DFT results

WC gives Sr2AgAuAsPO8 (Amm2, #38) an E_f of -1.86 eV/atom.

PBEsol gives ZrTaIr2 intermetallic (Pm, #6) an atomic volume of 16.9 A^3/atom.

In the lab, Ba2LaRuO6 (P-1) shows a volume of 15.59 Å³/atom (diffraction). MACE-MPA-0+D3(BJ) (machine-learned potential) gives the barium lanthanum ruthenium oxide Ba2LaRuO6 (P-1, #2) (remark: not the ground state) an atomic volume of 15.8 A^3/atom.

HSEsol predicts that Ir5CuAl4 (P4/mmm) (on the lattice of Ni5CuAl4) has a theoretical band gap of 0.00 eV.

HSE06 gives BaMgHg2Al2 (P-3m1) a density of states within about 0.2 eV of the Fermi energy of 0.374 states/eV per atom.

SOGGA predicts that CoSn intermetallic (P63/mmc, #194) has an atomic volume of 16.3 A^3/atom.

HSE06 gives IrRhPt10 (C2/m) (+3% biaxial strain in the (001) plane) a density of states within about 0.4 eV of the Fermi energy of 1.120 states/eV per atom and an average of the two in-plane principal stresses (tension taken as positive) of 4.777 GPa.

PBEsol gives LiZrPdGa intermetallic (F-43m, #216) an elastic stiffness constant C44 of 97.00 GPa, a Hill-averaged Poisson ratio of 0.282, a polycrystalline longitudinal sound velocity of 5.349 km s⁻¹, a polycrystalline transverse sound velocity of 2.948 km s⁻¹ and a Debye temperature from elastic constants of 394.0 K.